Computed values

Q: What does DFT-PBE give for VTiSi4(001) in P2/c (11.5 Å film)?
A: The E_vac − EF is 4.8 eV.

Q: What does DFT-PBE give for a (001) surface slab of hafnium carbide (HfC) (about 9 Å thick, with Zr for the outermost Hf)?
A: The E_vac − EF is 3.8 eV.

Task: estimate the DFT-PBEsol result for the (101) surface of In in I4/mmm (16.6 Å film).
Answer: E_vac − EF 3.9 eV
As measured, In (I4/mmm) has a work function of 4.12 eV.

Task: estimate the DFT-PBE result for PtLi(11-20) in P-6m2 (8.3 Å film).
Answer: E_vac − EF 3.8 eV

Q: What does DFT (LDA) give for NbPS(001) in Immm (6.0 Å film)?
A: The E_vac − EF is 5.4 eV.

Task: estimate the DFT-PBEsol result for IrRu3(100) in Imm2 (6.7 Å film).
Answer: E_vac − EF 4.6 eV

Task: estimate the DFT-PBEsol result for anti-NiAs-type niobium nitride(10-10) (5.1 Å film).
Answer: E_vac − EF 3.6 eV
As measured, NbN (phase not stated) has a work function of 3.92 eV.

Q: What does DFT-PBEsol give for the (10-10) surface of CoNi in R-3m (4.9 Å film)?
A: The E_vac − EF is 4.8 eV.

Task: estimate the DFT-PBE result for the (100) surface of PdNiGe in P4/nmm (3.6 Å film).
Answer: E_vac − EF 4.6 eV

Task: estimate the DFT-PBEsol result for SnSi2(100) in I4/mmm (6.7 Å film).
Answer: E_vac − EF 4.2 eV

Q: What does optB86b-vdW give for an atomically thin sheet of titanium disulfide (TiS2) in P-3m1 (2 layers)?
A: The E_vac − EF is 5.9 eV.

Q: What does optB88-vdW give for the (100) surface of LaYSi in I4/mmm (6.7 Å film)?
A: The E_vac − EF is 2.6 eV.

Q: What does DFT (LDA) give for IrZr2(101) in I4/mcm (4.3 Å film)?
A: The E_vac − EF is 3.9 eV.

Task: estimate the PBE+D3(BJ) result for the (110) surface of Si2CGe in Pmn21 (9.2 Å film).
Answer: E_vac − EF 4.3 eV

Q: What does DFT (LDA) give for a (010) surface slab of platinum silicide (PtSi) (about 7 Å thick, with Pd for the outermost Pt)?
A: The E_vac − EF is 4.9 eV.

Q: What does SCAN give for AlSc2Y2PN4(010) in Imm2 (6.8 Å film)?
A: The E_vac − EF is 2.9 eV.